Simulation summary

LiGeTaO5 [C2/c]; PBE0@PBE; calculated maximum gap around the Fermi energy 6.495 eV; calculated HOMO-LUMO gap 6.495 eV
Ba2ScTaO6 [P4/mmm]; HSEsol; calculated maximum gap around the Fermi energy 2.375 eV; calculated HOMO-LUMO gap 2.375 eV; vs expt.: Ba2ScTaO6 (Fm-3m): band gap 4.66 eV (powder, diffuse reflectance)
Ta2O5 [Cmmm], substitutional nitrogen on the oxygen site (site 3 of 3), 1 in 20; HSE06@PBE (remark: doubtful); calculated maximum gap around the Fermi energy 2.482 eV; vs expt.: undoped Ta2O5 (phase not stated): band gap 4.2 eV (300 K)
SnSiO4 [I41/amd], neutral Sn vacancy, 36-atom cell; DFT (LDA); calculated maximum gap around the Fermi energy 2.621 eV; calculated HOMO-LUMO gap 0.000 eV